DFT-PBEsol run on La2PtO4 in I4/mmm finished: crystal density = 8.711 g/cm^3, mean nearest-neighbor separation = 2.215 Å, unit cell dimension a = 4.031 Å, c-axis lattice parameter = 12.60 Å, ⟨d⟩ from the Pt site to its 4 NNs = 2.015 Å
DFT-PBEsol run on Fe₂RuNi intermetallic in P2/m, No. 10 finished: total magnetic moment per atom = 1.14 μB/atom
DFT-HSE06 run on anti-Ruddlesden-Popper Ca₄OSb₂ finished: calculated smallest valence-to-conduction band gap at the same k-point = 1.915 eV
DFT-r2SCAN run on Cr5B2Si in I4/mcm, on the lattice of V5B2Si finished: mean nearest-neighbor separation = 2.172 Å, average distance from the Cr site to the atoms in its nearest-neighbour shell = 2.372 Å
PBE+U run on Tm3Gd2Rh4Pd2 in Pbam finished: V/N = 20.3 Å^3/atom
GLLB-SC run on ScBiAl2O6 in R3, +0.8% uniaxial strain along [1-100] finished: calculated band gap Eg = 5.15 eV
LAK run on YScAlN₃ (yttrium scandium aluminum nitride) in P3m1, No. 156 finished: V/N = 11.6 Å^3/atom
DFT-PBE run on zinc blende CSi (remark: doubtful: it includes the strain energy of another functional's geometry) finished: total energy with respect to the R3m structure = 0.38 meV per atom
DFT-PBEsol run on HfFeSe (hafnium iron selenide) in F4̄3m, No. 216, +2.4% strain applied along the [111] axis finished: DOS at EF = 0.104 states/eV per atom, energy difference ΔE with respect to the unstrained lattice = 4.632 meV per atom, uniaxial stress σ (positive in tension) = 3.901 GPa
PET-MAD-S 1.6 (machine-learned potential) run on NbMo3C2N2 in Pm (remark: without LO-TO splitting) finished: highest phonon wavenumber at q = 0 (without LO–TO splitting) = 631 cm⁻¹
DFT-r2SCAN run on MgCl₂ (magnesium chloride) in Pnnm, No. 58 finished: calculated band gap Eg = 5.77 eV [measured: MgCl2 (R-3m): band gap 9.2 eV]
PET-OMAD-S (machine-learned potential) run on GaAl₃O₆ (gallium aluminum oxide) in R3̄, No. 148, +1% strain applied along the [112̄0] axis finished: energy difference ΔE with respect to the unstrained lattice = 0.976 meV per atom, uniaxial stress σ (positive in tension) = 3.551 GPa
DFT-PBEsol run on WC-type NW finished: V/N = 10.1 Å^3/atom [measured: volume 10.23 Å³/atom (diffraction)]
DFT-r2SCAN run on LiRhAl₂ intermetallic in Fm3̄m, No. 225, ε_biax = +2% in the (001) plane finished: calculated band gap Eg = 0.00 eV
rigid-ion Morse (force field) run on LiNbO3-type MgO₃Ti in R3c, No. 161 finished: V/N = 10.3 Å^3/atom [measured: MgO3Ti (R-3): volume 10.26 Å³/atom (diffraction)]
revPBE+D3(BJ) run on InGaS₃ (indium gallium sulfide) in R3c, No. 161, +4.5% [112̄0]/[11̄00] shear strain finished: calculated smallest valence-to-conduction band gap at the same k-point = 0.322 eV [measured: unstrained InGaS3 (P61): band gap 2.73 eV (imaging spectroscopic ellipsometry)]